First-principles data

When Zn3MgSe2Te2 (P3m1, No. 156) (at p = 4 GPa) is calculated with PBEsol, the mean atomic volume is 24.6 Å^3/atom.
We ran r2SCAN on RbCdYBr5Cl (P1) (+2% uniaxial strain along [001]) and found that its mean atomic volume is 37.5 Å^3/atom.
When Co3IrGeSi3 (R3, No. 146) is calculated with N12, the mean atomic volume is 11.7 Å^3/atom.
We ran MACE-MPA-0+D3(BJ) (machine-learned potential) on In3AsS3 (Cm) (+4.5% uniaxial strain along [001]) and found that its mean atomic volume is 28.0 Å^3/atom.
We ran PBEsol on SnMg2Te2Se2 (P2, No. 3) (at p = 6 GPa) and found that its mean atomic volume is 26.1 Å^3/atom.
When GaP (P42/mnm) is calculated with GFN1-xTB (tight binding), the mean atomic volume is 23.7 Å^3/atom. Experiment gives GaP (F-43m) a volume of 20.24 Å³/atom (diffraction).
When PbCs2Cl2At2 (I4/mmm, No. 139) (-2% [110] uniaxial strain) is calculated with r2SCAN, the mean atomic volume is 45.3 Å^3/atom.
We ran PBEsol on LaSrGe4 (I-4m2, No. 119) and found that its mean atomic volume is 24.0 Å^3/atom.
We ran rMS-RPBEl on Be4Si3CN8 (C2, No. 5) and found that its mean atomic volume is 8.2 Å^3/atom.
We ran r2SCAN on Au4Nb (Fmmm, No. 69) and found that its mean atomic volume is 17.5 Å^3/atom.
We ran HSE06 on SnSiC (P-3m1, No. 164) and found that its mean atomic volume is 17.6 Å^3/atom.
We ran WC on SnPb2CaTe4 (P2/m, No. 10) (+2.4% [001] uniaxial strain) and found that its mean atomic volume is 32.7 Å^3/atom.
When Te4Sb3AsBr4 (Cm) is calculated with SCAN+rVV10, the mean atomic volume is 32.7 Å^3/atom.
We ran MS-B86bl on LaGa2Si2 (P-3m1) and found that its mean atomic volume is 21.8 Å^3/atom.
We ran optPBE-vdW on IrZr2 (I4/mmm, No. 139) and found that its mean atomic volume is 19.6 Å^3/atom.
When Pt (I4/mmm, No. 139) is calculated with EAM (force field), the mean atomic volume is 15.6 Å^3/atom. In experiments on Pt (Fm-3m), the volume is 15.08 Å³/atom (diffraction).
We ran PET-OMat-S+D3(BJ) (machine-learned potential) on PdRb2H6 (Fm-3m, No. 225) (+0.8% [110] uniaxial strain) and found that its mean atomic volume is 16.6 Å^3/atom.
When SO2Cl2 (Fdd2, No. 43) (at p = 4 GPa) is calculated with PET-OMat-S+D3(BJ) (machine-learned potential), the mean atomic volume is 17.5 Å^3/atom.
When Sr2RaSe3 (P-3m1, No. 164) ((11-20) biaxial strain, ε = +2%) is calculated with r2SCAN, the mean atomic volume is 34.7 Å^3/atom.
When VNb3 (Fm-3m) is calculated with r2SCAN, the mean atomic volume is 16.9 Å^3/atom.
We ran HSE06 on Au2NbTaLa (I-4m2, No. 119) and found that its mean atomic volume is 21.8 Å^3/atom.
We ran AM05 on Mg4S2SeTe (P4mm, No. 99) and found that its mean atomic volume is 21.0 Å^3/atom.
We ran Stillinger-Weber (force field) on Zn3HgCd2Te6 (P3m1, No. 156) and found that its mean atomic volume is 31.0 Å^3/atom.
When wurtzite ZnO (+0.5% [1-100] uniaxial strain) is calculated with PBEsol, the mean atomic volume is 11.8 Å^3/atom. In experiments on unstrained ZnO (P63mc), the volume is 11.80 Å³/atom (diffraction).